PBEsol predicts that Pb_Sb (site 2 of 2) in rhombohedral PtBiSb in #146 (1 out of 8) has a substitution energy of 0.72 eV.
HSE06@PBE predicts that a (010)-oriented orthorhombic ordered Mg0.25Zn0.75O surface in #38 (11.9 Å thick film) (remark: doubtful: the k-points may have missed a band edge, or a crossing of bands) has a calculated smallest valence-to-conduction band gap at the same k-point of 0.230 eV. Experimentally, Mg0.25Zn0.75O (alloy, P63mc) has a band gap of 3.83 eV (film, optical absorption).
PBEsol gives monoclinic Al2In2PAs3 in #6 a ΔHf of -0.31 eV per atom.
LDA predicts that a (001)-oriented monoclinic RuCoGeSi surface in #4 (9.4 Å thick film) (remark: doubtful: it includes the strain energy of another functional's geometry) has a surface energy σ of 2.32 J/m^2.
RPBE predicts that a (100)-oriented β-Ga2O3 surface (18.2 Å thick film) has a conduction band minimum below the vacuum level of 4.72 eV. When it is measured, the electron affinity is 4 eV (single crystal, (100) face, photoemission spectroscopy).
r2SCAN+rVV10 predicts that the (101) surface of Ti4NbRu5 in P4/m (8.4 Å film) has an electronic density of states near the Fermi level (within about 0.2 eV) of 0.715 states/eV per atom.
PBEsol predicts that the (100) surface of HfZrO4 in Pmmn (7.2 Å film) has a VBM depth below vacuum of 5.87 eV.
r2SCAN gives orthorhombic MgHf2O5 in #63 an a-axis lattice constant of 3.939 Å, a lattice parameter b of 10.26 Å, a lattice parameter c of 10.36 Å, a crystallographic density Dx of 7.315 g/cm³, a mean nearest-neighbour distance of 2.008 Å and a shortest nearest-neighbor distance of 1.966 Å.
SCAN gives orthorhombic ZrNb2N3 in #38 an electronic density of states near the Fermi level (within about 0.4 eV) of 0.377 states/eV per atom.
PBEsol gives a (11-20)-oriented hexagonal TiCu surface in #187 (6.8 Å thick film) an electronic density of states near the Fermi level (within about 0.2 eV) of 1.292 states/eV per atom.
r2SCAN gives tetragonal ThSbSe in #129 an electronic density of states near the Fermi level (within about 0.4 eV) of 0.488 states/eV per atom.
PET-MAD-S 1.6 (machine-learned potential) predicts that a (11-20)-oriented hexagonal TaMoCN surface in #187 (5.8 Å thick film) has a surface energy σ of 2.61 J/m^2.
PBEsol gives a (110)-oriented tetragonal TiTaRu2 surface in #123 (4.3 Å thick film) a work function φ of 4.40 eV.
PBEsol gives Cd_Ga in rhombohedral ordered Ga0.5Al1.5O3 in #146 (1 out of 4) a total spin magnetic moment of the cell of 0.999 μ_B and a maximum spin magnetic moment on a single atom of 0.102 μ_B.
PBE predicts that the (11-20) surface of LiPt in P-6m2 (5.5 Å film) (remark: doubtful) has an electronic density of states near the Fermi level (within about 0.2 eV) of 0.331 states/eV per atom.
r2SCAN gives La2Al3In in Pmm2 an electronic density of states near the Fermi level (within about 0.4 eV) of 0.484 states/eV per atom.
PBE gives a (10-10)-oriented hcp Co surface (13.0 Å thick film) an electronic density of states near the Fermi level (within about 0.2 eV) of 0.945 states/eV per atom, a DOS spin polarization near EF of -66.69 % and a maximum spin magnetic moment on a single atom of 1.842 μ_B.
PBE gives monoclinic SnGe3S2Te2 in #6 (remark: doubtful) an orientationally averaged electronic relative permittivity εr,∞ of 24.04 and an orientationally averaged refractive index in the long-wavelength limit of 4.903.
SevenNet-0 (machine-learned potential) gives a (001)-oriented rock-salt BaO surface (8.4 Å thick film) a surface energy σ of 0.32 J/m^2.
PBE predicts that S substituting for Se in a sheet of GeSe (1 in 18) has an a-axis lattice constant of 3.960 Å, a lattice parameter b of 4.264 Å, an out-of-plane distance between the outermost atoms of 2.656 Å, an average nearest-neighbor distance at the 3-coordinate dopant site of 2.482 Å and a per-atom area change ΔA/A0 of -0.261 %.
PBEsol predicts that Mg substituting for Na in Na2Zn2S3 in P21/c (1 in 8) has an a-axis lattice constant of 6.918 Å, a lattice parameter b of 7.018 Å, a lattice parameter c of 6.937 Å, an average nearest-neighbor distance at the 3-coordinate dopant site of 2.471 Å and a lattice volume change on a per-atom basis of 0.282 %.
r2SCAN predicts that a (0001)-oriented alpha-quartz BeF2 surface in #152 (7.0 Å thick film) (remark: doubtful) has a conduction band minimum below the vacuum level of 2.14 eV.
HSE06 predicts that the (100) surface of ZrHfSe4 in I-4m2 (7.9 Å film) has a calculated smallest valence-to-conduction band gap at the same k-point of 1.433 eV.
PBEsol gives rhombohedral ScGa2AlO6 in #146 a crystallographic density Dx of 5.181 g/cm³, a mean nearest-neighbour distance of 1.922 Å, an a-axis lattice constant of 5.021 Å, a lattice parameter c of 13.54 Å, a mean nearest-neighbour (NN) distance of gallium for a coordination number of 6 of 2.013 Å and a mean nearest-neighbour (NN) distance of scandium for a coordination number of 6 of 2.113 Å.